We ran DFT-PBEsol on NaSbTe2 (No. 166) (+2.4% [0001] uniaxial strain) and found that its electron effective mass is 0.13 m₀.

When CaLa2Cu2O6 (No. 139) is calculated with DFT-PBEsol, the formation energy per atom is -2.38 eV per atom.

We ran revPBE on KCO2 (No. 55) (strained +3% in shear between [010] and [001]) and found that its total energy per atom referenced to zero strain is 0.082 meV per atom and its shear stress component is 0.059 GPa.

We ran PBE+D3(BJ) on Sb3AsSe3 (No. 160) (+2.4% axial strain along [1-100] at fixed cross-section) (remark: doubtful) and found that its electron effective mass is 1.43 m₀.

When ThAu (No. 63) is calculated with AM05, the formation energy per atom is -0.61 eV per atom.

We ran GLLB-SC on SnHf3Se8 (No. 81) and found that its electron effective mass is 0.64 m₀.

When CoPd (No. 123) is calculated with DFT-PBE, the density of electronic states g(E) within roughly 0.2 eV on either side of the Fermi level is 1.304 states/eV per atom, the average Fermi velocity is 3.116 10⁵ m/s, the spin polarization ratio near the Fermi energy is -78.23 % and the largest local magnetic moment (spin contribution) is 2.027 μ_B. In experiments on CoPd (phase not stated), the ordered moment is 1.97 μB (for Co, neutron diffraction).

We ran PET-OMat-S (machine-learned potential) on silver copper sulfide (No. 63) (at p = 5 GPa) and found that its V/N is 17.0 Å³ per atom. Measurements on AgCuS (Cmcm) at ambient pressure find a volume of 18.00 Å³/atom (diffraction).

When MgFBr (No. 194) is calculated with DFT-HSE06, the calculated direct gap E_g,dir is 5.171 eV.

We ran rev-vdW-DF2 on strontium aluminum tantalate (No. 123) and found that its directional harmonic mean hole mass ⟨1/m_h*⟩⁻¹ is 1.262 m₀.

When Ga6NP2As3 (No. 156) is calculated with MACE-MPA-0 (machine-learned potential) (remark: without LO-TO splitting), the highest Γ-point phonon frequency is 528 1/cm.

We ran DFT-r2SCAN on alpha-tantalum hemicarbide (No. 164) (under biaxial strain of -1.2% in the (0001) plane) (remark: doubtful: it includes the strain energy of another functional's geometry) and found that its total energy per atom referenced to zero strain is 13.74 meV per atom.

We ran rigid-ion Morse (force field) on Ti3GeO8 (No. 65) (under biaxial strain of -1.2% in the (010) plane) and found that its total energy per atom referenced to zero strain is 5.326 meV per atom and its average in-plane stress (σ_xx + σ_yy)/2 (tensile > 0) is -7.134 GPa.

When NbSnSe2Te2 (P2/m) (-3% biaxial strain in the (001) plane) is calculated with rev-vdW-DF2, the calculated energy gap is 0.00 eV.

We ran DFT-PBE on a two-dimensional crystal of ordered InSe0.75S0.25 (biaxially strained in plane by +2%) (remark: doubtful) and found that its E_vac − E_CBM is 4.75 eV.

When Sr2NbTiO6 (No. 87) is calculated with DFT-PBEsol, the density of electronic states g(E) within roughly 0.2 eV on either side of the Fermi level is 0.209 states/eV per atom.

We ran DFT-PBEsol on Li4Pt2AgAl (R-3m) and found that its formation energy per atom is -0.42 eV per atom.

We ran PBE+D3(BJ) on Mg3Ag2Se4 (P-43m) and found that its V/N is 25.6 Å³ per atom.

We ran DFT-PBEsol on wurtzite zinc sulfide (No. 186) (remark: without LO-TO splitting) and found that its highest Γ-point phonon frequency is 337 1/cm. When ZnS (F-43m) is measured, the highest zone-centre phonon is 277 cm⁻¹ (Raman scattering at room temperature).

We ran rigid-ion Morse (force field) on Sr2ZrSnO6 (No. 83) (+1% biaxial strain parallel to (110), zero out-of-plane strain) and found that its total energy per atom referenced to zero strain is 3.421 meV per atom and its average in-plane stress (σ_xx + σ_yy)/2 (tensile > 0) is 3.867 GPa.

When zinc silicon phosphide (No. 31) is calculated with DFT-PBE, the density is 3.304 g cm⁻³ and the average nearest-neighbor distance ⟨d_NN⟩ is 2.254 Å. When ZnSiP2 (I-42d) is measured, the density is 3.39 g/cm³ (X-ray).

When a sheet of BaBrI is calculated with DFT-PBEsol, the average in-plane Young's modulus Y_2D is 12.15 N/m.

When rutile (titanium dioxide) is calculated with Buckingham (force field), the lowest zone-center optical phonon frequency (negative if imaginary) is 144.3 1/cm.

When Ti3AlN (Pm-3m) (+2% uniaxial strain along [110]) is calculated with SevenNet-l3i5 (machine-learned potential), the V/N is 14.2 Å³ per atom.

When praseodymium(III) oxide (No. 164) (-1.5% [1-100] uniaxial strain) is calculated with SevenNet-0 (machine-learned potential), the V/N is 16.1 Å³ per atom. In experiments on unstrained Pr2O3 (P321), the volume is 15.40 Å³/atom (diffraction).

We ran r²SCAN+D3(BJ) on LuAgV4O12 (No. 2) (remark: doubtful) and found that its electron effective mass is 2.57 m₀.

We ran PET-OMAD-S (machine-learned potential) on Ba3PbNb2O9 (P63/mmc) and found that its V/N is 16.5 Å³ per atom.

We ran DFT-PBEsol on L21 ZnCo2Ge (at p = 8 GPa) and found that its V/N is 10.9 Å³ per atom.

We ran DFT-PBE on RuRh (No. 166) (under biaxial strain of -0.75% in the (11-20) plane) and found that its V/N is 13.8 Å³ per atom.

We ran DFT-r2SCAN on WC-type niobium nitride and found that its density of electronic states g(E) within roughly 0.2 eV on either side of the Fermi level is 0.085 states/eV per atom and its total energy per atom referenced to the wurtzite (B4) structure is -430.6 meV per atom.

When ordered Zr0.5Ti0.5O2 (No. 59) is calculated with DFT (LDA), the V/N is 10.1 Å³ per atom.

When Hf3ZrO8 (P2/m) is calculated with DFT-PBE, the calculated direct gap E_g,dir is 3.780 eV.